First-principles data

| Compound | Symmetry | System | Functional | Volume [Å³ per atom] | experiment |
|---|---|---|---|---|---|
| RhGa intermetallic | P2$_{1}$3, No. 198 | -1% biaxial strain in the (001) plane | PET-MAD-S 1.6 (machine-learned potential) | 14 | unstrained RhGa (Pm-3m): volume 13.55 Å³/atom (diffraction) |